Calculated properties

formula  space group  case  functional  remark  volume [A^3/atom]  lab value
InGa2BN4  Cm  at 5 gigapascals  GGA-PBEsol  -  10.5  -
D022 NbAl3  I4/mmm  -  GGA-PBEsol  -  15.6  -
rhombohedral Bi  R-3m  -1.5% biaxial strain in the (0001) plane  r²SCAN  -  36.5  unstrained Bi (R-3m): volume = 35.38 Å³/atom (diffraction)
γ-CuTi-type TiAg  -  -  r²SCAN  -  17.2  TiAg (P4/mmm): volume = 17.17 Å³/atom (diffraction)
Ta2GaC MAX phase  P63/mmc  +1% uniaxial strain along [0001]  AM05  -  14.0  -
BaAl2TiO6  Imm2  -  GGA-PBE  -  11.1  -
NbW4  Fmmm  uniaxially strained by -3% along [010]  PET-OMat-S (machine-learned potential)  -  16.4  -
Mo3ReS8  Pmm2  uniaxially strained by -3% along [100]  GFN1-xTB (tight binding)  doubtful: it relaxed to a cell whose proportions differ from the given one's by over 8%  17.5  -
ZrMoO4F2  Pmmm  -  PET-OMAD-S (machine-learned potential)  -  15.7  -
AgMo3  R-3m  -  PET-OMat-S (machine-learned potential)  -  16.2  -
LuAlO3  R3m  -3% biaxial strain in the (0001) plane  PET-OMat-S (machine-learned potential)  -  11.1  -
Ti2VWSi8  C222  -  r²SCAN  -  13.4  -
CdZnS2  P3m1  -4.5% biaxial strain in the (0001) plane  GGA-PBE  -  21.7  -
InAl5P2As4  Pmm2  -  GFN1-xTB (tight binding)  -  22.2  -
InGaAlSb3  P3m1  -  PET-MAD-S 1.6 (machine-learned potential)  -  31.1  -
Na4RuIrO6  C2  uniaxially strained by +1% along [100]  MACE-MPA-0+D3(BJ) (machine-learned potential)  -  11.4  -